| Formula | Symmetry | Functional | Remark | Result | experiment |
|---|---|---|---|---|---|
| hexagonal LiPt intermetallic | P63/mmc | r²SCAN | - | cell volume per atom 13.6 Å^3/atom | LiPt (P-6m2): volume = 13.62 Å³/atom (diffraction) |
| C54 TiGe2 | Fddd | isotropic Eliashberg theory in r²SCAN | - | T_c obtained from the isotropic Eliashberg equations with the r²SCAN functional 0.0 K | - |
| monoclinic NdNbO4 (neodymium niobium oxide) | P21/c | HSE06 | 4f levels left out | theoretical smallest direct band-gap energy E_g,dir 4.91 eV | - |
| rhombohedral Ni3SnSbS2 | R-3m | PBEsol | - | electron-phonon resistivity at 300 K 18.4 μΩ cm | - |
| tetragonal LuNiGa5 intermetallic | P4/mmm | r²SCAN | - | total magnetic moment per atom 0.00 Bohr magnetons per atom | - |
| tetragonal LiInTe2 (lithium indium telluride) | P-4m2 | r²SCAN with spin-orbit coupling | - | E_g (r2SCAN+SOC) 1.08 eV | LiInTe2 (tetragonal, I-42d): band gap = 1.5 eV (direct) |
| monoclinic Ca2Mg(BO3)2 | C2/m | r²SCAN | - | maximum directional lattice thermal conductivity at room temperature from the Boltzmann transport equation with r2SCAN 3.86 W m⁻¹ K⁻¹; MFP below which phonons contribute 50% of κ_lat at room temperature (r²SCAN, BTE) 4.6 nm; average LTC at room temperature excluding isotope scattering, from r2SCAN Boltzmann transport calculations 3.67 W m⁻¹ K⁻¹; 4ph scattering rate Γ_4ph normalised by the total rate for heat-carrying modes at room temperature (BTE with r2SCAN force constants) 21 % | - |
| hexagonal Na2Ni3As3 (sodium nickel arsenide) | P-6m2 | r²SCAN+rVV10 | - | current spin polarization P (majority minus minority) 0.0 %; v_F (rms) 3.71 10⁵ m/s; minimum plasma frequency over all directions 1.55 eV; ρ_0λ 18.6 10⁻¹⁶ Ω m²; resistivity × electron MFP, best axis 7.9 10⁻¹⁶ Ω m²; ρλ along the worst axis 57.2 10⁻¹⁶ Ω m² | - |